DFT results

monoclinic zirconium dioxide, migration of the vanadium interstitial, net charge +5 by RPA+ on r²SCAN's orbitals (remark: this method missed its lab check) => activation energy for migration along [1 0 1] 2.18 eV
zinc orthoarsenate (P21/c, monoclinic), Zn-site vacancy, site 4e at 0.02 0.14 0.61 by r²SCAN with HSE06 band edges => number of unpaired electrons in the +2 charge state 0.00, number of unpaired electrons in the 0 charge state 0.00, number of unpaired electrons in the -1 charge state 1, number of unpaired electrons in the -2 charge state 0.00
TbErAg2Se4 (Cmm2, orthorhombic), Mg-for-Tb substitution, in the growth that favours it most by r²SCAN with HSE06 band edges => E_f(q = 0, EF = E_VBM) 0.77 eV, E_f(q = -1, EF = E_VBM) 0.80 eV
Ba4Cu (Cmce, orthorhombic) by r²SCAN+rVV10 => theoretical energy band gap of an isolated layer 0.00 eV
MgHgS2 (P3m1, trigonal), Hg-on-S antisite defect, site 1a at 0 0 0.63 by r²SCAN with HSE06 band edges => no-phonon line energy for hole trapping by the defect in charge state 0 1.12 eV, E_rel (h⁺ capture at q = 0) 0.48 eV, average phonon energy for hole capture in charge state 0 19 meV, classical hole capture barrier from the configuration coordinate diagram (initial charge 0) 0.22 eV, luminescence band maximum for radiative capture of a hole by the defect with charge 0 0.64 eV, photoluminescence linewidth at 300 K for recombination of a valence-band hole with the defect in charge state 0 0.38 eV
double perovskite La2CoIrO6 by DFT (r2SCAN) => Js 0.37 T, P(EF) -100 %
molybdenum dinitride(10-12) surface (P-6m2, hexagonal), top layer N, then MoN, from the bulk band edges by DFT (r2SCAN) => electron affinity (EA) 4.2 eV
WxTa1−xS2 (x = 0.25) (R3m, rhombohedral), substitutionally disordered alloy by r²SCAN+rVV10 => atomic volume 19 Å^3/atom
Bi4SeS5 (C2/m), S vacancy, site 4i at 0.33 0 0.65, in the growth that favours it most by r²SCAN+rVV10 with HSE06 band edges (remark: further charges may be stable) => E_f(q = +2, EF = E_VBM) -1.87 eV, E_f(q = +1, EF = E_VBM) -0.88 eV, E_f(q = 0, EF = E_VBM) 0.10 eV
triclinic tungsten(VI) oxide (P-1, triclinic), Cu interstitial, in the growth that favours it most by r²SCAN with HSE06 band edges (remark: further charges may be stable) => energy of defect formation with the Fermi level at the gap centre -0.89 eV
NdCoGe3(1 0 1) surface (I4mm, tetragonal), top layer half a layer of Nd, then Ge by DFT (r2SCAN) => averaged surface energy E_surf 1.18 J m-2, average tensile surface stress (τ11 + τ22)/2 1.8 N/m
Bi4F15 (R-3c, rhombohedral) by DFT (r2SCAN) => E_f -2.3 eV atom⁻¹
Nb2Ir2GaSb (I-42d, tetragonal), Ga-site vacancy by r²SCAN with HSE06 band edges => number of unpaired electrons in the +2 charge state 1
BaNiO2 (Cmcm, orthorhombic), O-site vacancy by r²SCAN with HSE06 band edges => E(+/0) - E_VBM 1.26 eV, E_CBM - E(+/0) 1.43 eV, E(0/−) - E_VBM 1.92 eV, E_CBM - E(0/−) 0.76 eV
MnCo3Ga4(1 0 0) surface (P4/mmm, tetragonal), top layer half a layer of Ga, then MnCo3 by DFT (r2SCAN) => tensile surface stress τ averaged over in-plane directions 2.0 N/m
Cu2O (Pn-3m), N on O's site next to Na on Cu's site by DFT (r2SCAN) => lowest energy found relative to the nearest-neighbour configuration for defects 3.52 Å apart in charge state -1 -0.98 eV
2H-WTe2 (P63/mmc) by r²SCAN+rVV10 => theoretical E_gap 1.0 eV; vs experimental value: WTe2 (Pmn21): band gap 0.07 eV (nanostructure, 1 layer, micro-focus laser ARPES at 30-40 K)
Cu2HgSnSe2S2(0 0 1) surface (C2, monoclinic), top layer half a layer of Hg, then Se by DFT (r2SCAN) => surface formation energy 0.4 J m-2
rhombohedral chromium sesquisulfide(0001) surface (R-3, rhombohedral), top layer half a layer of Cr, then 3 S, from the bulk band edges by hybrid DFT (HSE06) => electron affinity (EA) 3.9 eV
YRu3Si2(11-21) surface (P6/mmm, hexagonal), top layer Ru, then YRu2Si2 and, on the other side, top layer YRu2Si2, then Ru by DFT (r2SCAN) => averaged surface energy E_surf 1.91 J m-2, average tensile surface stress (τ11 + τ22)/2 2.4 N/m
Ba3GeO(1 0 0) surface (I4/mcm, tetragonal), top layer Ba, then BaGeO, from the bulk band edges by r²SCAN+rVV10 (remark: The ionisation energy lies outside the usual range, so it may be wrong) => electron affinity (EA) 1.5 eV
Sr4Nb2O9 (P63/m, hexagonal), Mn-for-Nb substitution by hybrid DFT (HSE06) => E(+/0) - E_VBM 0.61 eV, E_CBM - E(+/0) 4.81 eV, E(0/−) - E_VBM 1.30 eV, E_CBM - E(0/−) 4.12 eV, E(−/2−) - E_VBM 3.91 eV, E_CBM - E(−/2−) 1.50 eV
Na4HgP2 (R-3m), P on Hg's site by r²SCAN+rVV10 with HSE06 band edges => 300 K emission peak width (FWHM) for capture of a CBM electron by the +1 charge state 0.40 eV
calcium iridate(0 1 1) surface (Cmcm, orthorhombic), top layer 2 O, then O by DFT (r2SCAN) => tensile surface stress τ averaged over in-plane directions 1.5 N/m